Crystal	Space group	Case	Functional	Remark	Result	expt.
C15 Bi2Cs	-	-	AM05	-	atomic volume 37.5 Å3/atom	-
K2AgVS4	Fddd	-	r2SCAN-L	-	formation energy per atom -1.09 eV atom⁻¹	-
cubic SnCsCl3	-	-	HSE06	-	lattice parameter a 5.603 Å	a = 5.504 Å (diffraction)
CsTi3Bi5	P6/mmm	-	rev-vdW-DF2	-	atomic volume 30.4 Å3/atom	-
Ni3TeO6	R3	-	vdW-DF2	-	local spin moment on Ni 1.50 μ_B	ordered moment 2.03 μB (for Ni, neutron powder diffraction)
BaNaP3O9	P2_12_12_1	-	BLYP	-	calculated energy gap 5.22 eV	-
tetragonal GdC2	-	-	r2SCANh	in its own antiferromagnetic order	net magnetic moment μ 0.00 Bohr magnetons per atom	-
wolframite-type MnMoO4	P2/c	-	HSE06	in its own antiferromagnetic order	net magnetic moment μ 0.00 Bohr magnetons per atom	-
In5CoCe	P4/mmm	-	HSE06+D3	-	atomic volume 22.4 Å3/atom	volume 22.80 Å³/atom (diffraction)
USi3	Pm-3m	-	revTPSS	-	local spin moment on U 0.00 μ_B	-
Rh3Ce	Pm-3m	-	vdW-DF2	-	formation energy per atom -0.69 eV atom⁻¹	-
K3B6O10Br	R3m	on the r2SCAN structure	DD-RSH-CAM with spin-orbit coupling	-	calculated energy gap 8.70 eV	-
cubanite (CuFe2S3)	Pnma	-	PBE+U	-	calculated energy gap 0.00 eV	-
IrSb3	Im-3	-	vdW-DF3-opt2	-	longitudinal sound velocity 4.48 km/s; shear wave velocity 2.59 km/s; θ_Debye 289 K	longitudinal speed of sound 4675 m/s (skutterudite, 298 K, ultrasonic), transverse speed of sound 2.717 km/s (skutterudite, 298 K, ultrasonic), Debye temperature 303 K (skutterudite)
W2YbKO8	C2/c	-	r2SCAN+rVV10	with HSE06's ε∞	highest phonon frequency as q → 0 including the nonanalytic term 951 cm^-1	-
L12 Pd3Sn	Pm-3m	-	LDA	-	lattice parameter a 3.938 Å	a = 3.975 Å
fluorite-type Ga2Au	-	-	r2SCAN+rVV10, corrected for spin-orbit coupling	-	formation energy per atom -0.24 eV atom⁻¹	-
Ti4Ni2O	Fd-3m	-	HSE06+D3	-	C33 363 GPa; C44 128 GPa; C66 128 GPa	-
cubic W2ZrO8	P2_13	-	rVV10	-	lattice parameter a 9.297 Å	a = 9.155 Å (diffraction)
B2 RhHo	-	-	revPBE+D3	4f moments left out	net magnetic moment μ 0.00 Bohr magnetons per atom	-
In2Li2SiSe6	Cc	-	r2SCAN	-	formation energy per atom -0.91 eV atom⁻¹	-
SrO2H2	Pnma	-	r2SCAN	-	formation energy per atom -1.97 eV atom⁻¹	formation enthalpy -959.4 kJ/mol (298 K)
RDP (RbH2PO4)	I-42d	-	MS2	-	atomic volume 13.1 Å3/atom	RbH2PO4 (Fdd2): volume 13.04 Å³/atom (diffraction)
Heusler Pd2HfAl	Fm-3m	-	r2SCAN	-	atomic volume 16.2 Å3/atom	-
lacunar spinel GaV4Se8	F-43m	-	LDA	-	local spin moment on V 0.00 μ_B	-
chalcopyrite SnZnP2	-	-	BEEF-vdW	without LO-TO splitting	highest optical phonon frequency at Γ 336 cm^-1	-
type-a CuKF3	-	-	optB86b-vdW	without LO-TO splitting	highest optical phonon frequency at Γ 466 cm^-1	-
GdB6	Pm-3m	-	vdW-DF2	-	lattice parameter a 4.146 Å	a = 4.107 Å
alpha-Gd	-	-	r2SCAN+D3	-	bulk elastic modulus 39 GPa	bulk modulus 38.3 GPa
β-FeNaO2	-	-	HSE06+D3	-	formation energy per atom -1.82 eV atom⁻¹	formation enthalpy -698.3 kJ/mol (orthorhombic, 298 K)
ZnNd2BaO5	I4/mcm	-	r2SCAN0	-	atomic volume 14.5 Å3/atom	volume 14.72 Å³/atom (diffraction)
half-Heusler NiMnSb	-	-	PBE	-	local spin moment on Mn 3.62 μ_B; local spin moment on Ni 0.28 μ_B	ordered moment 3.85 μB (for Mn, XMCD sum rules), ordered moment 0.19 μB (for Ni, 15 K, polarized neutron scattering)